ReSSe, atomically thin sheet
functional: r2SCAN
remark: doubtful
work function φ: 4.47 eV

Sb2O2Te (R3m, no. 160)
functional: PBEsol
remark: doubtful: the gap is so narrow that the bands may be inverted
electron band mass: 0.32 mₑ

ZrHfO4 (P-4m2, no. 115), biaxial ε_∥ = +2.4%, (001) plane
functional: PBE
a: 3.698 Å
length of lattice vector c: 5.217 Å
ρ_calc: 7.765 g/cc
average distance from each atom to its closest neighbor: 2.099 Å
shortest Zr–X distance (X in the first shell): 2.102 Å
d_max from Zr to its first coordination shell: 2.102 Å

Ti2LaKO6 (Amm2, no. 38)
functional: SevenNet-l3i5 (machine-learned potential)
atomic volume: 12.3 A^3/atom

SnZrGe2O8 (P2/m, no. 10)
functional: SevenNet-0 (machine-learned potential)
atomic volume: 11.3 A^3/atom

SnSi5C6 (P3m1), at 4.5 GPa
functional: PBEsol
atomic volume: 11.0 A^3/atom

Ni2BaB2O6 (I4/mcm, no. 140)
functional: r2SCAN
magnetization M: 0.00 μ_B/atom

ZnSe, +1% biaxial strain parallel to (001), zero out-of-plane strain
functional: PBEsol0
calculated bandgap energy: 2.41 eV
observed: unstrained ZnSe (F-43m): band gap = 2.7 eV (bulk)

PbSi3C4 (Amm2, no. 38), Amm2 configuration
functional: HSE06
calculated bandgap energy: 1.37 eV

Al3Co2 (R-3m, no. 166)
functional: PET-OMat-S (machine-learned potential)
lowest zone-center optical phonon frequency (negative if imaginary): 85.98 cm-1

Ti3C2Cr (P63/mmc)
functional: PBEsol
atomic volume: 11.8 A^3/atom

TiWSi2 (Pm, no. 6)
functional: PBEsol
E_f: -0.46 eV atom⁻¹

MoP (Cmcm, no. 63)
functional: PBEsol
calculated bandgap energy: 0.00 eV
observed: MoP (P-6m2): band gap = 0 eV (a metal, no gap)

Zn3Y (Fm-3m, no. 225), under 3 GPa pressure
functional: LDA (VWN)
calculated bandgap energy: 0.00 eV

Hg4CdSSe4 (Imm2, no. 44)
functional: PET-MAD-S 1.6 (machine-learned potential)
bulk modulus: 48 GPa

fluorite-type MgF2, under 4 GPa pressure
functional: r2SCAN
calculated lowest direct bandgap: 8.279 eV
observed: MgF2 (P42/mnm) at ambient pressure: band gap = 12.2 eV